Computed values

Task: estimate the DFT-HSE06 result for Ti5Al2 in C2/m.
Answer: formation energy -0.27 eV atom⁻¹

Q: What does N12 give for InAlPAs in R3m?
A: The volume is 23.6 A^3/atom.

Task: estimate the GW (G0W0 from HSE06) result for C2Cl4S2 in P21/c (under 3 GPa).
Answer: calculated Eg^dir 5.362 eV

Task: estimate the PET-MAD-S 1.6 (machine-learned potential) result for LiHfRhPb in F-43m (remark: without LO-TO splitting).
Answer: highest optical phonon frequency at Γ 347 1/cm

Task: estimate the DFT-PBEsol result for Ta2Si3C4Ge in I-4m2 (remark: without LO-TO splitting).
Answer: highest optical phonon frequency at Γ 759 1/cm

Task: estimate the DFT-PBEsol result for WO3 (tungsten oxide) in P-421m (ε_biax = -2.25% in the (100) plane).
Answer: elastic strain energy 4.562 meV atom⁻¹

Task: estimate the LDA+SOC result for FrCdCl3 (francium cadmium chloride) in Pm-3m.
Answer: volume 27.1 A^3/atom

Q: What does RPA@r2SCAN give for TiNb2B6 (titanium niobium boride) in R-3m?
A: The formation energy is -0.85 eV atom⁻¹.

Task: estimate the HISS result for MgMnPt4Au2N2 in I4/mmm (lattice fixed to that of MgMnNi4Au2N2).
Answer: magnetic moment per atom 0.39 μB/atom

Task: estimate the DFT-r2SCAN result for MgTlSb (magnesium thallium antimonide) in P4/nmm.
Answer: volume 29.7 A^3/atom

Q: What does DFT-PBEsol give for Rb2SrSnS4 (rubidium strontium tin sulfide) in I-42m?
A: The calculated Eg^dir is 2.350 eV.

Task: estimate the MACE-MPA-0 (machine-learned potential) result for Ti2Rh2CoNi3 in Fmmm.
Answer: formation energy -0.51 eV atom⁻¹

Task: estimate the HSE06+D3(BJ) result for CdI2-type SiS2 (+0.5% uniaxial strain parallel to [11-20]).
Answer: calculated Eg^dir 2.863 eV

Q: What does DFT-PBEsol give for In4Bi intermetallic in P-3m1 (-0.8% uniaxial strain parallel to [1-100])?
A: The volume is 26.9 A^3/atom.

Task: estimate the DFT-PBEsol result for HgMg2S3 (mercury magnesium sulfide) in Cm.
Answer: maximum phonon frequency at Γ (simulation cell) 354.4 1/cm

Task: estimate the AM05 result for PtAu2 intermetallic in C2/m (+2.4% uniaxial deformation along [100], cell otherwise fixed).
Answer: N(E) within ~0.2 eV of EF 0.531 states/eV per atom

Q: What does MACE-MPA-0 (machine-learned potential) give for ZrCoZn intermetallic in Cmcm?
A: The Hill-averaged shear modulus GH is 58.62 GPa, the Young's modulus (Voigt–Reuss–Hill average) is 154.4 GPa, the ν_VRH is 0.317, the longitudinal sound speed in the polycrystalline material is 5.330 km/s, the vt (polycrystal) is 2.757 km/s and the elastic Debye temperature θD is 368.8 K.

Task: estimate the DFT-PBEsol result for Ti2Zn5Ir intermetallic in I4/mmm.
Answer: formation energy -0.27 eV atom⁻¹

Task: estimate the DFT-PBEsol result for NaAgF2 (sodium silver fluoride) in P21/m (+2% uniaxial deformation along [100], cell otherwise fixed) (remark: doubtful).
Answer: ε(0) 11.5

Task: estimate the DFT-HSE06 result for LuHgOS in Cmme (remark: without LO-TO splitting).
Answer: highest optical phonon frequency at Γ 527 1/cm

Q: What does DFT-r2SCAN give for Zr2N (zirconium nitride) in P-3m1?
A: The formation energy is -1.35 eV atom⁻¹.

Task: estimate the DFT-PBEsol result for LiCd2AlO4 (lithium cadmium aluminum oxide) in I-42m (remark: doubtful).
Answer: harmonic average of the effective mass of holes over crystal directions 0.782 m_0

Q: What does DFT-r2SCAN give for TiSiC2 in P3m1 (under 9 GPa)?
A: The volumetric strain is -4.473 %.

Task: estimate the DFT-r2SCAN result for 4H-ZnS (-1.2% uniaxial strain parallel to [11-20]).
Answer: ⟨ε⊥⟩ 0.345 %

Task: estimate the PET-OMAD-S (machine-learned potential) result for baddeleyite-type HfO2 (under 6 GPa).
Answer: Hill-averaged shear modulus GH 116.7 GPa, Young's modulus (Voigt–Reuss–Hill average) 293.2 GPa, ν_VRH 0.256, longitudinal sound speed in the polycrystalline material 5.772 km/s, vt (polycrystal) 3.304 km/s and elastic Debye temperature θD 492.9 K
Measurements on HfO2 (P21/c) at ambient pressure find a shear modulus of 109.2 GPa (powder, sonic resonance at room temperature) and a Debye temperature of 484 K (polycrystal, from elastic constants, from sonic-resonance elastic moduli). Measurements on HfO2 (monoclinic, P21/c) at ambient pressure find a Young's modulus of 240 GPa (298 K). Measurements on HfO2 (phase not stated) at ambient pressure find a Poisson's ratio of 0.25 (bulk value).

Task: estimate the r2SCAN+rVV10 result for LaRuCuB2 (lanthanum ruthenium copper boride) in I-4m2.
Answer: volume 14.6 A^3/atom

Task: estimate the DFT-PBEsol result for Cs2AgAuTe2 (cesium silver gold telluride) in P-6m2 (remark: without LO-TO splitting).
Answer: highest optical phonon frequency at Γ 145 1/cm

Task: estimate the SevenNet-0 (machine-learned potential) result for Mg2ZrCu intermetallic in P4/mmm (remark: doubtful: it relaxed to a cell whose proportions differ from the given one's by over 8%).
Answer: C44 36.46 GPa, ν_VRH 0.372, longitudinal sound speed in the polycrystalline material 4.458 km/s, vt (polycrystal) 2.009 km/s and elastic Debye temperature θD 256.7 K

Task: estimate the WC result for YAu4Sn intermetallic in P6/mmm.
Answer: N(E) within ~0.2 eV of EF 0.451 states/eV per atom

Q: What does optB88-vdW give for TiRh2 in Cmmm?
A: The N(E) within ~0.2 eV of EF is 0.715 states/eV per atom.

Q: What does DFT-PBEsol give for In2Ga3As4Sb in R3m (ε_biax = -1% in the (0001) plane)?
A: The minimum optical phonon frequency ω_min at the Γ point (imaginary modes negative) is 26.53 1/cm.

Task: estimate the DFT-HSE06 result for Ba2SrAs2 in P-3m1.
Answer: calculated VBM–CBM gap 0.98 eV